Calculated properties

With Stillinger-Weber (force field), we obtain for monoclinic ordered HgS0.75Se0.25 (No. 6) a volume per atom of 25.8 Å³ per atom.
With GGA-PBEsol, we obtain for Zn2GeSiN4 (Pc) a volume per atom of 10.8 Å³ per atom.
Calculations on orthorhombic platinum silicide (+2% biaxial strain in the (001) plane) with GGA-PBEsol yield a volume per atom of 15.2 Å³ per atom. In experiments on unstrained PtSi (Pnma), the volume is 14.79 Å³/atom (diffraction).
Calculations on tetragonal Al2CuRu (No. 123) with SevenNet-0 (machine-learned potential) yield a volume per atom of 13.4 Å³ per atom.
With r²SCAN, we obtain for rhombohedral ordered Cd0.5Zn0.5SiO3 (No. 146) (+3% biaxial strain in the (0001) plane) a volume per atom of 10.2 Å³ per atom.
Calculations on Tl4PbTe3 (I4/mcm) with PET-MAD-S 1.6 (machine-learned potential) yield a volume per atom of 33.4 Å³ per atom. Measurements on it find a volume of 31.96 Å³/atom (diffraction).
With PET-OMAD-S (machine-learned potential), we obtain for TiGa8 (I4/mmm) a volume per atom of 16.6 Å³ per atom.
With vdW-DF2, we obtain for antifluorite magnesium stannide a volume per atom of 27.9 Å³ per atom. As measured, it has a volume of 25.80 Å³/atom (diffraction).
Calculations on rhombohedral CuLiFBr (No. 160) with GGA-PBE yield a volume per atom of 18.2 Å³ per atom.
With LDA, we obtain for NbTi3Si4 (Pmmm) (+0.75% biaxial strain in the (100) plane) a volume per atom of 14.3 Å³ per atom.
With GGA-PBE, we obtain for rhombohedral Ta2NbTi2C5 (No. 160) a volume per atom of 10.8 Å³ per atom.
Calculations on trigonal NbVCN (No. 156) with GGA-PBEsol yield a volume per atom of 9.9 Å³ per atom.
With GGA-PBEsol, we obtain for rhombohedral Fe3InO6 (No. 146) (+2% biaxial strain in the (0001) plane) a volume per atom of 10.7 Å³ per atom.
Calculations on CdHgTe2 (R3m) (+1.5% uniaxial strain along [0001]) with GGA-PBE yield a volume per atom of 37.3 Å³ per atom.
With GGA-PBE, we obtain for Cd3Ta (I4/mmm) (at 8 GPa) a volume per atom of 18.8 Å³ per atom.
With PET-OMAD-S (machine-learned potential), we obtain for tetragonal ordered Ta2.5Nb0.5Sb (No. 115) (-1% biaxial strain in the (001) plane) a volume per atom of 17.7 Å³ per atom.
With LDA, we obtain for monoclinic Sn2OF2 (No. 12) (+1% biaxial strain in the (001) plane) a volume per atom of 17.1 Å³ per atom. Experiment gives unstrained Sn2OF2 (C2/m) a volume of 18.87 Å³/atom (diffraction).
Calculations on tetragonal RuNb3CN2 (No. 107) (at 2 GPa) with SevenNet-0 (machine-learned potential) yield a volume per atom of 12.0 Å³ per atom.
Calculations on orthorhombic ordered Ge0.5Si2.5C (No. 25) (-0.5% biaxial strain in the (001) plane) with GFN1-xTB (tight binding) yield a volume per atom of 16.0 Å³ per atom.
With GGA-PBEsol, we obtain for B20 MnSi (P213) (+0.8% uniaxial strain along [111]) a volume per atom of 11.2 Å³ per atom. In the lab, unstrained MnSi (P213) shows a volume of 11.84 Å³/atom (diffraction).
With PET-OMat-S (machine-learned potential), we obtain for rhombohedral WMnF6 (No. 148) a volume per atom of 16.7 Å³ per atom.
Calculations on orthorhombic WMo2NbSe8 (No. 25) (+1.5% biaxial strain in the (010) plane) with rVV10 yield a volume per atom of 22.2 Å³ per atom.
Calculations on Pt3PdSi4 (Pm) (+1.5% biaxial strain in the (010) plane) with LDA yield a volume per atom of 14.8 Å³ per atom.
Calculations on tetragonal Ag2MgSiTe4 (No. 82) with SevenNet-0 (machine-learned potential) yield a volume per atom of 32.1 Å³ per atom.
With GGA-PBEsol, we obtain for orthorhombic ordered Mg0.6Zn0.4S (No. 71) a volume per atom of 16.8 Å³ per atom.
Calculations on BaYMn2O5 (P4/mmm) (+1.2% uniaxial strain along [001]) with PET-OMat-S (machine-learned potential) (remark: not the ground state) yield a volume per atom of 13.9 Å³ per atom. As measured, unstrained BaYMn2O5 (P4/nmm) has a volume of 13.08 Å³/atom (diffraction).
Calculations on GeSiO4 (P2) (-1% uniaxial strain along [001]) with r²SCAN yield a volume per atom of 13.0 Å³ per atom.
With GGA-PBEsol, we obtain for HfTa2NbC4 (I4/mmm) (+2.25% biaxial strain in the (110) plane) a volume per atom of 11.6 Å³ per atom.
Calculations on monoclinic ZnCdSn3Se5 (No. 8) with PET-MAD-S 1.6 (machine-learned potential) yield a volume per atom of 25.5 Å³ per atom.
With GGA-PBE, we obtain for trigonal Al2ScYO6 (No. 164) a volume per atom of 11.3 Å³ per atom.
Calculations on trigonal AlGa5N6 (No. 157) (+0.75% biaxial strain in the (0001) plane) with GGA-PBE yield a volume per atom of 11.7 Å³ per atom.
Calculations on trigonal ordered W0.25Mo0.75S1.5Se0.5 (No. 156) (+4.5% biaxial strain in the (0001) plane) with GFN1-xTB (tight binding) yield a volume per atom of 19.4 Å³ per atom.